First-principles data

Formula; Symmetry; Case; Method; Result; measured
TiSrO3; P63/mmc; -; DFT-r2SCAN; calculated smallest direct gap 2.243 eV; TiSrO3 (cubic perovskite, Pm-3m): smallest direct gap 3.75 eV
Os2CsO6; Fd-3m; pressure: 9 GPa; DFT-r2SCAN; density of states within about 0.4 eV of the Fermi level 0.543 states/eV per atom; -
NbWTa2P4; P3m1; -; DFT-PBEsol; energy of formation -0.91 eV per atom; -
SiO2; C2/c; -2.25% biaxial strain in the (001) plane; PBE+D3; volume 13.6 Å³ per atom; unstrained SiO2 (C2/c): volume 17.22 Å³/atom (diffraction)
MgZn2O3; P-3m1; at 3 GPa; DFT-PBE; static permittivity 19.5; -
ordered In0.75Ga0.25N; P3m1; -; MACE-MPA-0+D3(BJ) (machine-learned potential); energy of formation -0.15 eV per atom; -
NbW3Si8; C2/m; -; DFT-PBEsol; density of states within about 0.4 eV of the Fermi level 0.223 states/eV per atom; -
CrNbSi; P-62m; under uniaxial strain of +1.6% in the [11-20] direction, other dimensions fixed; DFT-PBE; "mean distance to the nearest neighbour 2.491 Å; shortest distance from Cr to its first shell of neighbours 2.374 Å; longest distance from Cr to its first shell of neighbours 2.961 Å"; -